First-principles data

formula & symmetry & system & functional & remark & result & expt. \\
\hline
Al4Ge2RhY2 & I4/mmm, #139 & - & DFT-r2SCAN & - & lattice constant a 4.187 Å; c 19.59 Å; density 5.164 g/cm3; ⟨d_NN⟩ 2.663 Å; closest atom–atom distance 2.484 Å & - \\
YCu2Zn & Pnma & neutral Cu vacancy (9-fold site), 32-atom cell & DFT-r2SCAN & - & mean outward displacement of first-shell atoms from the defect site -0.023 Å; greatest distance moved by any host atom 0.202 Å & - \\
SrAuP & P-6m2 & (11-20) surface, 4.3 Å film & DFT (LDA) & doubtful: it includes the strain energy of another functional's geometry & surface formation energy 1.2 J/m^2 & - \\
SeTe7V3W & R3m, #160 & Se_Te^0 defect (site 7 of 7), 36-atom cell, from the pure elements & PET-OMat-S (machine-learned potential) & doubtful: it includes the strain energy of another functional's geometry & formation enthalpy -0.6 eV & - \\
BaCa2Zn11 & Immm, #71 & - & SevenNet-0 (machine-learned potential) & - & volume 20 A^3/atom & - \\
Cd3Mg2Te5(100) & C2, #5 & 15.3 Å film & DFT-HSE06 & - & calculated min. direct gap 1.787 eV & Cd0.6Mg0.4Te (alloy, F-43m): band gap 2.35 eV (film, 5 K) \\
Pd2Ta & Immm, #71 & Sn_Ta defect, 1 in 9 & r²SCAN+SOC & doubtful: it includes the strain energy of another functional's geometry & energy of substitution 0.4 eV & - \\
Cu2HgGeS3Se & Cm & (010) surface, 3.9 Å film & DFT-HSE06 & - & ⟨d_NN⟩ 2.249 Å; film thickness t from the outermost nuclear positions 3.673 Å; closest atom–atom distance 2.188 Å & - \\